Computed values

We ran HSE06+D3 on carbon dioxide in Pbcn (under an applied pressure of 3 GPa) and found that its maximum first-shell bond length around oxygen is 1.160 Å.
When Mg5Zn intermetallic in Pmma is calculated with DFT-r2SCAN, the unit cell dimension a is 9.606 Å, the lattice parameter b is 3.237 Å, the cell parameter along the c axis is 8.118 Å, the D_calc is 2.459 g/cm³ and the average nearest-neighbor distance ⟨dNN⟩ is 2.865 Å.
We ran DFT-r2SCAN on FeCo2Ge4 (iron cobalt germanide) in C2/m (+2.4% (001) biaxial strain, out-of-plane dimension fixed) and found that its net spin moment is 0.29 μ_B/atom.
When bismuth selenobromide in P3m1 is calculated with r²SCAN+rVV10, the atomic volume is 31.6 Å³/atom.
When W2CoIr intermetallic in Pmma ((010) biaxial strain, ε = -2.25%) is calculated with optPBE-vdW, the electronic DOS in a window of about ±0.4 eV centered on the Fermi energy is 0.767 states/eV per atom.
We ran MACE-MPA-0 (machine-learned potential) on Mn5Os intermetallic in Amm2 (remark: without LO-TO splitting) and found that its highest Γ-point phonon frequency is 235 cm-1.
When Sr4CaS5 in I4/mmm is calculated with PET-OMat-S (machine-learned potential), the bulk modulus K is 50 GPa.
We ran DFT-r2SCAN on germanium monoselenide in P63/mmc (under an applied pressure of 1 GPa) and found that its atomic volume is 22.4 Å³/atom. Measurements on GeSe (Pnma) at ambient pressure find a volume of 22.57 Å³/atom (diffraction).
When VRh8 intermetallic in I4/mmm (under an applied pressure of 6 GPa) is calculated with TASK, the theoretical electronic band gap is 0.00 eV.
We ran rev-vdW-DF2 on MoMnTe4 in P-3m1 and found that its atomic volume is 25.4 Å³/atom.
We ran r²SCANh on SnPt2S4Se2 in P3m1 (+1.5% biaxial strain in the (0001) plane) and found that its theoretical smallest direct gap is 1.551 eV.
When RhIn2 in I4/mcm is calculated with DFT-HSE06, the bulk modulus K is 28 GPa.
When copper indium telluride in Pmn21 is calculated with SCAN, the E_form is -0.27 eV per atom. Experimentally, CuInTe2 (I-42d) has a formation enthalpy of -107.1 kJ/mol.
We ran DFT-PBEsol on potassium trisulfide in Cmc21 (+2.4% strain applied along the [100] axis) (remark: doubtful) and found that its static dielectric constant is 7.7.
When CaPdP (calcium palladium phosphide) in P63/mmc ((10-10) biaxial strain, ε = -2%) is calculated with WC, the electronic DOS in a window of about ±0.2 eV centered on the Fermi energy is 0.636 states/eV per atom.
We ran DFT-PBEsol on Pb4Sn2SeTe5 in P3m1 and found that its E_form is -0.37 eV per atom.
We ran DFT-r2SCAN on Rb4O8ICl3 in Imm2 (-1% strain applied along the [010] axis) and found that its maximum first-shell bond length around oxygen is 1.869 Å and its average lateral strain is 0.220 %.
We ran DFT-PBEsol on CdMnOS in P4/nmm (remark: not the ground state) and found that its R(589 nm) is 19.20 %, its refractive index at a wavelength of 589 nm is 1.923, its k at 589 nm is 0.988, its refractive index at a wavelength of 193 nm is 1.722 and its k at 193 nm is 1.320.
We ran PET-MAD-S 1.6 (machine-learned potential) on Pb3SnS4 (lead tin sulfide) in C2/m (C2/m ordering, 46% unlike pairs) and found that its atomic volume is 26.3 Å³/atom.
When Cu2RhCo4Ni intermetallic in P4/mmm (constrained to the Ir2RhCo4Ni lattice) is calculated with HLE17, the electronic DOS in a window of about ±0.2 eV centered on the Fermi energy is 0.801 states/eV per atom, the electron spin polarization in an energy window around EF is -67.74 % and the maximum local spin moment is 1.825 μB.
When Ba2PtCu intermetallic in R3m ((0001) biaxial strain, ε = -1.5%) is calculated with r²SCAN+SOC, the electronic DOS in a window of about ±0.2 eV centered on the Fermi energy is 0.889 states/eV per atom, the average vF is 3.067 10⁵ m/s, the strain energy per atom is 4.178 meV per atom and the average of the two in-plane principal stresses (tension taken as positive) is -1.170 GPa.
When zinc hexafluorogermanate in P-31c is calculated with PET-MAD-S 1.6 (machine-learned potential), the bulk modulus K is 47 GPa.
When Fe2As2O7 in P21/c is calculated with AM05, the net spin moment is 0.73 μ_B/atom.
We ran Tersoff (force field) on Ge2Si3 in Imma and found that its atomic volume is 21.0 Å³/atom.